Li4CaB2O6 (Pnnm)
functional: PBE
formation energy: -2.48 eV/atom

ordered BaZn0.5Cd0.5OSe (Pm)
functional: PW91
computed band gap: 0.55 eV

K2CdSe2O6 (R-3m), aluminum dopant on a selenium site (Al_Se), 1 in 8
functional: r2SCAN
lattice constant a: 5.745 Å
lattice constant c: 18.74 Å
mean distance from the doped site to its 3 nearest neighbours: 1.684 Å
change in volume per atom: 0.251 %

LiSiNO (Pca2_1), (100) surface, 5.2 Å film
functional: PBE
surface energy: 1.30 J/m2

ordered Ge0.5Si2.5N4 (R-3m), sulfur dopant on a nitrogen site (S_N) (next to 4 Si), 1 in 16
functional: r2SCAN
lattice constant a: 5.604 Å
lattice constant c: 13.87 Å
mean distance from the doped site to its 4 nearest neighbours: 2.173 Å
change in volume per atom: 5.289 %

HfTiO4 (P2/c), (001) surface, 5.0 Å film
functional: PBEsol
ionization energy: 6.07 eV

tetragonal perovskite BaTiO3
functional: r2SCAN
volume: 13.0 Å³/atom
observed: volume = 12.81 Å³/atom (298 K, diffraction)

PtCuO2 (Pmna)
functional: PBEsol
remark: doubtful
formation energy: -0.55 eV/atom

TaGe2 (Fddd), (001) surface, 11.1 Å film
functional: PBEsol
work function: 4.50 eV

Al2BAs3 (P3m1), (11-20) surface, 3.8 Å film
functional: HSE06@PBE
electron affinity: 3.60 eV

wurtzite AlAs, neutral arsenic vacancy defect (Vac_As), 72-atom cell
functional: PBE
remark: doubtful: the moment doesn't fit the electron count, so bands are partly filled on this k-mesh
net spin moment of the cell: 0.503 μB
largest spin moment on one atom: 0.026 μB

Fe2TeSO8F2 (C2)
functional: PBEsol
remark: not the ground state; doubtful
lattice constant b: 7.255 Å

InP, (110) surface, 16.6 Å film
functional: HSE06@PBE
ionization energy: 5.57 eV
observed: ionisation energy = 5.85 eV ((110) face, photoemission)

In6Ga6S6Te5Se (P31m)
functional: PBE+D3(BJ)
formation energy: -0.39 eV/atom

ordered Mg0.5Zn0.5O (P3m1)
functional: HSE06@PBE
computed smallest direct gap: 3.588 eV
observed: Mg0.5Zn0.5O (alloy, P63mc): band gap = 4.5 eV (film)

ordered Ga0.5Al0.5P0.875As0.125 (P3m1), neutral aluminum vacancy defect (Vac_Al) (site 2 of 4), 48-atom cell
functional: PBEsol
remark: doubtful
net spin moment of the cell: 1 μB
largest spin moment on one atom: 0.245 μB

SrHfSbBi (R3m)
functional: PET-MAD-S 1.6 (machine-learned potential)
remark: without LO-TO splitting
highest zone-center phonon frequency: 147 cm-1

beta-AgMgSb (P4/nmm)
functional: PBE
density of states within about 0.4 eV of the Fermi level: 0.314 states/eV per atom

TiPtSe3Te, iodine dopant on a tellurium site (I_Te) in a sheet, 1 in 6
functional: PET-MAD-S 1.6 (machine-learned potential)
substitution energy: -0.10 eV

ordered Mg0.25Zn0.25Cd0.5F2 (Immm)
functional: PBE
remark: doubtful: it includes the strain energy of another functional's geometry
energy of mixing from MgCdF4 and ZnCdF4 in the Cmmm structure: 0.743 meV/atom

ordered Mg0.25Cd0.5Zn0.25O (P3m1)
functional: MACE-MPA-0 (machine-learned potential)
elastic constant C44: 19.75 GPa

GeSb2Se2Te2 (R3m)
functional: rev-vdW-DF2
mean electron effective mass: 0.12 m_e

ordered MoSe0.5Te1.5 (P2_1/m)
functional: rev-vdW-DF2
volume: 24.5 Å³/atom

Sr2TiMnO6 (P4/mmm)
functional: r2SCAN
remark: not the ground state
net magnetic moment: 0.30 μB/atom